DFT results

We ran DFT-r2SCAN on Pb5SnS3Te3 (space group P3m1) (remark: doubtful) and found that its conduction-band effective mass is 0.28 mₑ.
When h-BN (space group P63/mmc) (+0.5% uniaxial strain along [1-100]) is calculated with non-SCC DFTB+LJ (tight binding), the conduction-band effective mass is 0.57 mₑ.
When beta-cristobalite SiO2 (space group I-42d) (-1.2% biaxial strain in the (100) plane) is calculated with DFT (LDA), the conduction-band effective mass is 0.62 mₑ. In experiments on SiO2 (amorphous), the electron mass is 0.5 m_e (film, tunnelling effective mass, thermally grown thin oxide, Fowler-Nordheim tunnelling).
We ran DFT (LDA) on 3R-MoSe2 (space group R3m) (+2% axial strain in the [0001] direction) and found that its conduction-band effective mass is 0.58 mₑ. Measurements on MoSe2 (1H monolayer, P63/mmc) find an electron mass of 0.8 m_e (monolayer, temperature dependence of Shubnikov-de Haas oscillation amplitude).
When Sc6WO12 (space group R-3) (under 3 GPa) is calculated with AK13 (remark: doubtful), the conduction-band effective mass is 5.92 mₑ.
We ran vdW-DF-cx on 2H-YCuO2 (space group P63/mmc) (under biaxial strain of -1.5% in the (0001) plane) and found that its conduction-band effective mass is 0.71 mₑ.
We ran DFT-PBEsol on ordered Cs0.5Na0.5Br (space group P4/nmm) (under biaxial strain of -1.5% in the (001) plane) and found that its conduction-band effective mass is 0.35 mₑ.
We ran rev-vdW-DF2 on C8H6N2O2Se4 (space group P-1) (under biaxial strain of +0.8% in the (100) plane) (remark: doubtful) and found that its conduction-band effective mass is 0.67 mₑ.
We ran DFT-HSE06 on Mg2Nb2O7 (space group C2/m) and found that its conduction-band effective mass is 1.86 mₑ.
We ran DFT-r2SCAN on Ge2SnS3 (space group Pmmn) and found that its conduction-band effective mass is 0.31 mₑ.
We ran r²SCAN+rVV10 on C6H4ClNO2 (space group P-1) and found that its conduction-band effective mass is 1.61 mₑ.
When Sn6H12N3OP (space group R3m) is calculated with r²SCAN+rVV10, the conduction-band effective mass is 0.84 mₑ.
We ran MS-B86bl on ZnSc2SnO6 (space group R3) and found that its conduction-band effective mass is 0.45 mₑ.
When Ba2PbZr3O9 (space group C2) is calculated with DFT-r2SCAN, the conduction-band effective mass is 0.67 mₑ.
When Nb2O5 (space group C2/m) (sheared by +3.38% between the [100] and [010] axes) is calculated with LMBJ, the conduction-band effective mass is 0.89 mₑ. When unstrained Nb2O5 (phase not stated) is measured, the electron mass is 3 m_e (density-of-states).
We ran DFT-r2SCAN on YSc4GaN6 (space group P2/m) (+4.5% strain along [100], no Poisson relaxation) and found that its conduction-band effective mass is 0.30 mₑ.
When Na2ZnSnSe4 (space group I-42m) (under 1 GPa) is calculated with WC, the conduction-band effective mass is 0.42 mₑ.
When SnHgZn2S4 (space group I-42m) is calculated with DFT-PBEsol (remark: doubtful: two programs disagree under PBEsol), the conduction-band effective mass is 0.60 mₑ.
When Cs3NbO8 (space group I-42m) is calculated with DFT-r2SCAN, the conduction-band effective mass is 2.06 mₑ.
We ran rVV10 on SiF4 (space group C2/c) (under biaxial strain of -1% in the (001) plane) and found that its conduction-band effective mass is 0.62 mₑ.
We ran rev-vdW-DF2 on Ga3Se2S (space group P3m1) (+1.5% biaxial strain in the (0001) plane, other dimensions held) and found that its conduction-band effective mass is 0.12 mₑ.
We ran DFT (LDA) on C14H14N4O4 (space group P-1) (remark: doubtful) and found that its conduction-band effective mass is 3.92 mₑ.
We ran TASK on RuP4 (space group C2221) and found that its conduction-band effective mass is 0.33 mₑ.
When C18H16N4O2 (space group P-1) (under 6 GPa) is calculated with rVV10, the conduction-band effective mass is 4.00 mₑ.
We ran mTASK on HfTi7N8O4 (space group Imm2) (remark: doubtful) and found that its conduction-band effective mass is 0.33 mₑ.
When BaAlBO3F2 (space group P63/m) (under 8 GPa) is calculated with DFT-HSE06 (remark: doubtful), the conduction-band effective mass is 0.45 mₑ.
When Sr2Sc2O5 (space group P4/mmm) is calculated with HISS, the conduction-band effective mass is 0.77 mₑ.
We ran DFT-PBEsol on Ca2AuP (space group R3m) (remark: doubtful: the gap is so narrow that the bands may be inverted) and found that its conduction-band effective mass is 0.46 mₑ.
When MgPbZnSe3 (space group P63mc) (under 6 GPa) is calculated with DFT-PBEsol, the conduction-band effective mass is 0.48 mₑ.
We ran TASK on Ca3N2 (space group P63/mmc) and found that its conduction-band effective mass is 0.36 mₑ.
We ran SCAN on Sr2ScAuO6 (space group Fm-3m) (under 3 GPa) (remark: doubtful) and found that its conduction-band effective mass is 0.51 mₑ.
We ran vdW-DF-cx on MgZn5S4Te2 (space group R3) and found that its conduction-band effective mass is 0.19 mₑ.